Compound	Symmetry	Case	lab value	Theory	Remark	Calculated bandgap energy [eV]
Co4NiVS8	R3m	-	-	HSE06 hybrid DFT	doubtful	0.53
WSSe	Pm	-	WSSe (P3m1): optical gap = 1.84 eV (film, 1 layer, photoluminescence band centre)	HSE06@PBE	-	1.39
CsCl-type VRu	-	pressurized to 12 GPa	VRu (CsCl type, Pm-3m) at ambient pressure: band gap = 0 eV (a metal, no gap)	BLYP	-	0.00
Fe3N2	I4/mmm	alternating spin-up and spin-down (110) planes	-	MS-B86bl	-	0.00
BaSr3Zr4O12	P-42m	-0.5% (001) biaxial strain	-	HSE06 hybrid DFT	-	5.11
CsSbTe2	R3m	+3.6% [0001]/[11-20] shear strain	-	r²SCAN+D3(BJ)	-	0.85
HgFeRh4Al2	P4/mmm	-	-	HSE06 hybrid DFT	-	0.00
NaIrF6	R-3m	-	-	r2SCAN meta-GGA	-	0.23
HfZr2GeO8	I4/mmm	-	-	GW (G0W0 from r²SCAN)	-	0.96
Cd2La3YO8	Amm2	-	-	DD-r²SCANH	-	2.56
La2GeCl2	R-3m	(0001) biaxial strain, ε_∥ = +2.4%, ε_⊥ = 0	-	r²SCAN+D3(BJ)	-	0.77
Lu3ScGe4	Cm	+2% (010) biaxial strain	-	HSE06 hybrid DFT	-	0.00
Ba2HfO4	I4/mmm	pressurized to 15 GPa	-	GGA-PBEsol	doubtful: two programs disagree under PBEsol	3.25
Ca3NbN3	Cmcm	-	-	HSE06 hybrid DFT	-	1.28
C3H20Cl2N2O5Pt	P-1	pressurized to 2 GPa	-	SCAN+rVV10	-	2.49
HfRu3C	Pm-3m	-1.6% (110) biaxial strain	-	PBEsol+DMFT	-	0.00
MgHgZn3S5	Imm2	-	-	WC	-	1.55
Sr2Ca2MgCdP4	Cm	-1% [100] uniaxial strain	-	r2SCAN meta-GGA	-	1.49
B5AlN4P2	R3	+1% (0001) biaxial strain	-	PBE0	-	4.11
BaSrAg2Au2Sn2Se8	P2	-2% (001) biaxial strain	-	HSE06 hybrid DFT	-	1.39
Ba2Ru2AsPF2	Imma	+4.5% [100]/[001] shear strain	-	sX-LDA	-	0.00
C6H3Cl3	C2/c	-	-	DFT-LDA	-	3.62
AuAgF6	P-3	-	-	optB88-vdW	-	0.00
In3Ga2As3Sb2	I-4m2	-2.4% [100] uniaxial strain, lateral dimensions fixed	-	WC	-	0.00
wolframite-type scandium orthotantalate	-	-	-	GW (G0W0 from HSE06)	-	6.48
Ba3CaRh2O8	P-3m1	-	-	HSE06 hybrid DFT	-	1.57
CuIr7	Fm-3m	-	-	HISS+SOC	-	0.00
ZrNi2Si2	I4/mmm	+1% (001) biaxial strain	-	HSE06 hybrid DFT	-	0.00
CoPt3Ni2Si3	Imm2	+0.5% [001] uniaxial strain	-	r2SCAN meta-GGA	-	0.00
TiGa7	Fm-3m	lattice parameters set to TiAl7 values	-	HSEsol	-	0.00
AsOF	P21	(010) biaxial strain, ε_∥ = +1%, ε_⊥ = 0	-	HSE06+D3(BJ)	-	5.10
Ca2ScBiO6	Fm-3m	-	-	HSE06 hybrid DFT	-	4.18